B2 CoAl (Pm-3m) | RPBE | volume per atom: 11.9 A^3/atom
cubic ILi, on the r2SCAN+rVV10 structure | AFQMC (remark: in a supercell of 8 atoms, carried to the infinite crystal by the RPA) | volume per atom: 26.4 A^3/atom [measured: volume 27.00 Å³/atom (diffraction)]